Simulation summary

RuCa$_2$O$_4$ (Cmce); PBEsol; longest distance from O to its first shell of neighbours: 2.250 Å
AlGa$_6$N$_3$As$_4$ (R3m), -1% biaxial strain parallel to (0001); SevenNet-l3i5+D3(BJ) (machine-learned potential); volume: 17.2 Å³/atom
Zr$_2$LaKO$_6$ (Pmm2); MACE-MPA-0 (machine-learned potential); volume: 14.8 Å³/atom
MgCd5S3Te3 (Pm); r²SCANh; calculated band gap: 1.61 eV
Heusler Co$_2$FeGe; r2SCAN; volume: 11.6 Å³/atom
CaRbBr$_2$I (Pmma), uniaxial strain ε = -1.2% along [001]; HSE06@PBE; calculated smallest direct gap: 4.469 eV
rock-salt AgF; PBEsol; volume: 14.6 Å³/atom; vs lab value: volume = 14.89 Å³/atom (diffraction)
Sn$_2$Al$_2$FeMn (P$\bar{4}$m2), -3.6% biaxial strain parallel to (001); PW91; net magnetic moment: 0.43 μB/atom